Calculated properties

Be2Sn2P3As (space group C2) by r2SCAN+SOC → volume 20.4 Å³ per atom
monoclinic Ga4In3SbAs6 (space group No. 8) by DFT-PBEsol → volume 25.8 Å³ per atom
GaTi2C MAX phase (space group No. 194), under uniaxial strain of +2.4% in the [0001] direction by DFT (r2SCAN) → volume 13.9 Å³ per atom
orthorhombic TiScNO2 (space group No. 74) by MACE-MPA-0 (machine-learned potential) → volume 10.9 Å³ per atom
tetragonal PbSnSeTe (space group No. 129) by rev-vdW-DF2 → volume 30.8 Å³ per atom
Co4Pd4PtRu4 (space group I4/m) by DFT-PBEsol → volume 13.0 Å³ per atom
Pd5AuIn3 (space group P63/mcm), at 2.5 GPa by DFT (r2SCAN) → volume 16.7 Å³ per atom
ZrSc2Pt3In3 (space group Amm2) by r2SCAN+D3(BJ) → volume 19.1 Å³ per atom
monoclinic In4Y (space group No. 11) by DFT (r2SCAN) → volume 25.0 Å³ per atom
trigonal TiAg2N2 (space group No. 164) by r2SCAN+SOC → volume 12.5 Å³ per atom
RuPtPdCu (space group F-43m) by MACE-MPA-0 (machine-learned potential) → volume 14.7 Å³ per atom
orthorhombic PdSiTe (space group No. 29), under biaxial strain of +1% in the (100) plane by DFT-PBEsol → volume 19.9 Å³ per atom
Co2Ag2Cu3 (space group R3m), at 3 GPa by DFT-PBEsol → volume 12.5 Å³ per atom
tetragonal GaFe5Ti4 (space group No. 123) by MS1 → volume 12.5 Å³ per atom
rhombohedral Zn3Cd5Se6Te2 (space group No. 160) by PET-MAD-S 1.6 (machine-learned potential) → volume 27.9 Å³ per atom
orthorhombic Zn3SSeTe (space group No. 44), under uniaxial strain of -3% in the [010] direction by PET-MAD-S 1.6 (machine-learned potential) → volume 23.1 Å³ per atom
orthorhombic Ni5Ti (space group No. 65) by SevenNet-l3i5 (machine-learned potential) → volume 11.4 Å³ per atom
monoclinic Ga4CdSe7 (space group No. 15) by DFT-PBEsol → volume 26.1 Å³ per atom
hexagonal SnTi2 (space group No. 194) by N12 → volume 17.7 Å³ per atom [lab value: volume 17.81 Å³/atom (diffraction)]
Ca2H3Br (space group P-3m1), +1.6% uniaxial strain along [0001] by hybrid DFT (HSE06) → volume 15.3 Å³ per atom
cubic Cd3SbBr3 (space group No. 221) by DFT (r2SCAN) → volume 28.5 Å³ per atom
tetragonal Al2InBSb4 (space group No. 115) by DFT (r2SCAN) → volume 27.9 Å³ per atom
tetragonal MgGe2 (space group No. 139) by DFT (r2SCAN) → volume 19.0 Å³ per atom
ZnAu5P (space group P4/mmm) by DFT (r2SCAN) → volume 17.5 Å³ per atom